{"compound": "ScInN₂", "space_group": "P4/mmm", "method": "PBE+D3(BJ)-ATM", "elastic constant C33 [GPa]": 301.5, "elastic constant C44 [GPa]": 128.4}
{"compound": "S", "space_group": "P3121", "method": "DFT (PBE)", "remark": "doubtful: it relaxed to a cell whose proportions differ from the given one's by over 8%", "elastic constant C33 [GPa]": 93.57, "elastic constant C44 [GPa]": 0.99, "Poisson's ratio (Hill average)": 0.255, "lab value": "S (amorphous, glassy): Poisson's ratio = 0.379 (273 K)"}
{"compound": "YbMg₂Sb₂", "space_group": "P3̄m1", "method": "r2SCAN meta-GGA", "elastic constant C33 [GPa]": 79.55, "elastic constant C44 [GPa]": 33.65, "Poisson's ratio (Hill average)": 0.219, "longitudinal speed of sound in a polycrystal [km/s]": 3.998, "transverse speed of sound in a polycrystal [km/s]": 2.397, "elastic Debye temperature [K]": 260.0}
{"compound": "Sr₅Zn₄Al", "space_group": "P4/mmm", "method": "DFT (PBEsol)", "elastic constant C33 [GPa]": 56.53, "elastic constant C44 [GPa]": 28.04}
{"compound": "Janus SnSSe", "space_group": "P3m1", "method": "optB88-vdW", "elastic constant C33 [GPa]": 30.40, "elastic constant C44 [GPa]": 10.06}
{"compound": "wurtzite cadmium selenide", "method": "DFT (PBEsol)", "elastic constant C33 [GPa]": 82.18, "elastic constant C44 [GPa]": 12.70, "Poisson's ratio (Hill average)": 0.370, "longitudinal speed of sound in a polycrystal [km/s]": 3.574, "transverse speed of sound in a polycrystal [km/s]": 1.623, "elastic Debye temperature [K]": 178.8, "lab value": "C33 = 83.6 GPa (single crystal, 298 K), C44 = 13.2 GPa (at room temperature, on a single crystal), Poisson's ratio = 0.37, longitudinal speed of sound = 3.68 km/s (polycrystal, 295 K, ultrasonic pulse-echo), transverse speed of sound = 1.54 km/s (300 K), Debye temperature = 181 K"}
{"compound": "Al₃PAs₂", "space_group": "P3m1", "system": "fixed Ga₃PAs₂ cell", "method": "DFT (PBEsol)", "elastic constant C33 [GPa]": 154.1, "elastic constant C44 [GPa]": 36.39, "Poisson's ratio (Hill average)": 0.282, "longitudinal speed of sound in a polycrystal [km/s]": 6.408, "transverse speed of sound in a polycrystal [km/s]": 3.531, "elastic Debye temperature [K]": 419.5}
{"compound": "HfSSe", "space_group": "P3m1", "method": "PBE+D3(BJ)", "elastic constant C33 [GPa]": 44.53, "elastic constant C44 [GPa]": 12.87, "Poisson's ratio (Hill average)": 0.210}
{"compound": "BaCd₂Sb₂", "space_group": "P3̄m1", "method": "r2SCAN meta-GGA", "elastic constant C33 [GPa]": 66.36, "elastic constant C44 [GPa]": 13.79, "Poisson's ratio (Hill average)": 0.292, "longitudinal speed of sound in a polycrystal [km/s]": 3.297, "transverse speed of sound in a polycrystal [km/s]": 1.787, "elastic Debye temperature [K]": 185.5}
{"compound": "CuInC2O6", "space_group": "R-3", "method": "DFT (PBEsol)", "elastic constant C33 [GPa]": 104.9, "elastic constant C44 [GPa]": 8.30}
{"compound": "zinc selenide (ZnSe)", "space_group": "P6₃mc", "system": "fixed MnSe cell", "method": "DFT (PBE)", "elastic constant C33 [GPa]": 80.29, "elastic constant C44 [GPa]": 21.52, "Poisson's ratio (Hill average)": 0.214, "longitudinal speed of sound in a polycrystal [km/s]": 3.806, "transverse speed of sound in a polycrystal [km/s]": 2.295, "elastic Debye temperature [K]": 254.4, "lab value": "unstrained ZnSe (F-43m): Poisson's ratio = 0.28 (polycrystal, CVD), longitudinal speed of sound = 4.37 km/s, transverse speed of sound = 2.46 km/s; unstrained ZnSe (cubic, F-43m): Debye temperature = 270 K (single crystal)"}
{"compound": "C₂Si", "space_group": "P3m1", "method": "DFT (PBEsol)", "elastic constant C33 [GPa]": 684.9, "elastic constant C44 [GPa]": 192.8, "Poisson's ratio (Hill average)": 0.175, "Vickers hardness (empirical estimate) [GPa]": 31.18, "longitudinal speed of sound in a polycrystal [km/s]": 12.72, "transverse speed of sound in a polycrystal [km/s]": 7.985}
{"compound": "Mg₂AsBr", "space_group": "R3m", "method": "vdW-DF", "elastic constant C33 [GPa]": 32.36, "elastic constant C44 [GPa]": 7.34, "Poisson's ratio (Hill average)": 0.329, "longitudinal speed of sound in a polycrystal [km/s]": 3.888, "transverse speed of sound in a polycrystal [km/s]": 1.961, "elastic Debye temperature [K]": 208.7}
{"compound": "CdZnS₂", "space_group": "I4̄2d", "method": "DFT (PBE)", "elastic constant C33 [GPa]": 77.33, "elastic constant C44 [GPa]": 34.11, "Poisson's ratio (Hill average)": 0.326, "longitudinal speed of sound in a polycrystal [km/s]": 4.612, "transverse speed of sound in a polycrystal [km/s]": 2.343, "elastic Debye temperature [K]": 275.2}
{"compound": "hexagonal hafnium diboride", "method": "DFT (PBE)", "elastic constant C33 [GPa]": 455.5, "elastic constant C44 [GPa]": 263.9, "Poisson's ratio (Hill average)": 0.129, "longitudinal speed of sound in a polycrystal [km/s]": 7.205, "transverse speed of sound in a polycrystal [km/s]": 4.703, "elastic Debye temperature [K]": 714.7, "lab value": "Poisson's ratio = 0.12 (AlB2 type), Debye temperature = 499 K (calorimetric, low temperature, acoustic modes only convention, low-temperature heat capacity)"}
{"compound": "ScAlAs₂", "space_group": "P4/mmm", "method": "DFT-LDA", "elastic constant C33 [GPa]": 176.4, "elastic constant C44 [GPa]": 28.90, "Poisson's ratio (Hill average)": 0.273, "longitudinal speed of sound in a polycrystal [km/s]": 5.648, "transverse speed of sound in a polycrystal [km/s]": 3.155, "elastic Debye temperature [K]": 392.2}
{"compound": "tetragonal tin monoxide", "method": "DFT-LDA", "elastic constant C33 [GPa]": 47.09, "elastic constant C44 [GPa]": 30.85, "Poisson's ratio (Hill average)": 0.220}
{"compound": "Li₂VNbO₆", "space_group": "R3̄", "method": "r2SCAN meta-GGA", "elastic constant C33 [GPa]": 308.5, "elastic constant C44 [GPa]": 117.8, "Poisson's ratio (Hill average)": 0.212, "longitudinal speed of sound in a polycrystal [km/s]": 8.421, "transverse speed of sound in a polycrystal [km/s]": 5.093, "elastic Debye temperature [K]": 782.5}
{"compound": "D022 tantalum trialuminide", "method": "r2SCAN meta-GGA", "elastic constant C33 [GPa]": 302.0, "elastic constant C44 [GPa]": 117.1, "Poisson's ratio (Hill average)": 0.182, "longitudinal speed of sound in a polycrystal [km/s]": 6.546, "transverse speed of sound in a polycrystal [km/s]": 4.081, "elastic Debye temperature [K]": 535.6}
{"compound": "hexagonal WO3", "space_group": "P6/mmm", "method": "r2SCAN meta-GGA", "elastic constant C33 [GPa]": 609.5, "elastic constant C44 [GPa]": 63.63, "Poisson's ratio (Hill average)": 0.241, "longitudinal speed of sound in a polycrystal [km/s]": 7.458, "transverse speed of sound in a polycrystal [km/s]": 4.357, "elastic Debye temperature [K]": 582.4, "lab value": "WO3 (phase not stated): Debye temperature = 380 K (1 to 55 K, calorimetric, heat capacity)"}
{"compound": "MgCdSe2", "space_group": "R-3m", "method": "DFT (PBEsol)", "elastic constant C33 [GPa]": 113.8, "elastic constant C44 [GPa]": 36.46}
{"compound": "TiNbRu₄Al₂", "space_group": "R3̄m", "method": "DFT (PBE)", "elastic constant C33 [GPa]": 356.0, "elastic constant C44 [GPa]": 101.9, "Poisson's ratio (Hill average)": 0.299, "longitudinal speed of sound in a polycrystal [km/s]": 6.426, "transverse speed of sound in a polycrystal [km/s]": 3.441, "elastic Debye temperature [K]": 469.7}
{"compound": "ZrPtS2Se2", "space_group": "P-3m1", "method": "PBE+D3(BJ)", "elastic constant C33 [GPa]": 44.82, "elastic constant C44 [GPa]": 22.26}
{"compound": "rhombohedral potassium niobate", "space_group": "R3m", "method": "DFT (PBE)", "elastic constant C33 [GPa]": 193.9, "elastic constant C44 [GPa]": 26.02, "Poisson's ratio (Hill average)": 0.351, "longitudinal speed of sound in a polycrystal [km/s]": 5.692, "transverse speed of sound in a polycrystal [km/s]": 2.724, "elastic Debye temperature [K]": 383.8}